First-principles data

| compound | space group | case | functional | remark | result | lab value |
|---|---|---|---|---|---|---|
| ZrRuFeSi | F-43m | - | optPBE-vdW | - | atomic volume 14.3 Å³ per atom | - |
| C10H16O5 | P1 | at 2 GPa | r2SCAN+D3(BJ) | without LO-TO splitting | maximum zone-center phonon frequency (no LO-TO splitting) 3459 cm⁻¹ | - |
| orthorhombic tantalum diselenide | Fmm2, orthorhombic | +1% biaxial strain in the (010) plane | HSE06+D3(BJ) | - | calculated VBM–CBM gap 0.00 eV | unstrained TaSe2 (P63/mmc): band gap 0 eV (a metal, no gap) |
| orthorhombic Co₁₃Fe₃ | Amm2, orthorhombic | - | DFT-PBEsol | - | heat of formation 0.03 eV/atom | - |
| cubic tantalum trioxide | Pm3̄m, cubic | - | DFT-r2SCAN | - | density 6.274 g/cm³; mean nearest-neighbour (NN) spacing 1.964 Å; lattice parameter a 3.928 Å; ⟨d⟩ from the Ta site to its 6 NNs 1.964 Å | - |
| TaMo2B2 | P4/mbm | - | r2SCAN+SOC | - | electronic density of states near the Fermi level (within about 0.2 eV) 0.434 states/eV per atom | - |
| orthorhombic FeMn₂Ni₄Pt | Pmmm, orthorhombic | - | DFT-HSE06 | not the ground state; doubtful: it relaxed to a cell whose proportions differ from the given one's by over 8% | net magnetic moment μ 1.85 μB per atom | - |
| MnFe3Co2Ni2 | Amm2 | at 15 GPa | DFT-PBEsol | - | lattice parameter a 2.400 Å; unit-cell parameter b 9.600 Å; c 6.850 Å; density 9.633 g/cm³; mean nearest-neighbour (NN) spacing 2.372 Å | - |
| AgGaSe2O8 | C2/m | +1.2% uniaxial strain along [001] | DFT-r2SCAN | - | atomic volume 13.4 Å³ per atom | - |
| monoclinic Ca₂CoNi₃ | C2/m, monoclinic | on the lattice of Ca2CoPt3 | PET-OMat-S (machine-learned potential) | - | Hill shear modulus 24.75 GPa; Young's modulus (Voigt–Reuss–Hill average) 62.27 GPa; polycrystalline Poisson's ratio ν (Hill average) 0.258; aggregate compressional wave velocity V_P 3.954 km s⁻¹; S-wave velocity of the polycrystalline material 2.258 km s⁻¹; Debye characteristic temperature from elastic data 285.2 K | - |
| trigonal As₄Se₇Sn | P3̄m1, trigonal | +1.2% uniaxial strain along [11-20] | r2SCAN+rVV10 | - | atomic volume 23.7 Å³ per atom | - |
| tetragonal Au₉Hf₂Mn | P4/mmm, tetragonal | - | DFT-PBEsol | - | calculated VBM–CBM gap 0.00 eV | - |